Computed values

ZrSi2N4 (P-3m1) | r²SCAN+rVV10 | ΔE_f -1.27 eV atom⁻¹
cesium tin chloride Cs2SnCl4 (Fmm2) | r²SCAN+rVV10 | ΔE_f -1.87 eV atom⁻¹
thallium copper selenide TlCu3Se2 (C2/m) | HSE06 | ΔE_f -0.32 eV atom⁻¹
ErAl3C3 (P63/mmc) | r2SCAN | ΔE_f -0.47 eV atom⁻¹
potassium titanium oxide KTiO2 (R-3m), spin polarization neglected | PBE | ΔE_f -2.31 eV atom⁻¹
Li3B8N9 (Cm) | r²SCAN+rVV10 | ΔE_f -1.20 eV atom⁻¹
brownmillerite Sr2In2O5 (Ima2) | r2SCAN | ΔE_f -2.36 eV atom⁻¹
CaCu5-type ThNi5 | PBE | ΔE_f -0.41 eV atom⁻¹ [experiment: formation enthalpy = -208.8 kJ/mol, or -0.3607 eV/atom (high-temperature direct synthesis calorimetry)]
trigonal Mg3As2 | r2SCAN | ΔE_f -0.76 eV atom⁻¹ [experiment: Mg3As2 (phase not stated): formation enthalpy = -88.8 kcal/mol (298 K)]
manganese nickel antimonide Mn4Ni5Sb4 (P-43m) | r2SCAN | ΔE_f -0.31 eV atom⁻¹
intermetallic RaPt2 (P6/mmm) | PBE | ΔE_f -0.65 eV atom⁻¹
calcium scandium tantalum oxide Ca2ScTaO6 (P21/c) | r2SCAN | ΔE_f -3.50 eV atom⁻¹
vanadium chromium boride V3CrB4 (Amm2) | r2SCAN | ΔE_f -0.79 eV atom⁻¹
Na3Mg2SbO6 (C2/m) | r2SCAN | ΔE_f -2.25 eV atom⁻¹
Ba3Mo4Ru2P6 (I4/mmm) | PBE | ΔE_f -0.77 eV atom⁻¹
Zn3BN3 (P63/mmc) | r²SCAN+rVV10 | ΔE_f -0.37 eV atom⁻¹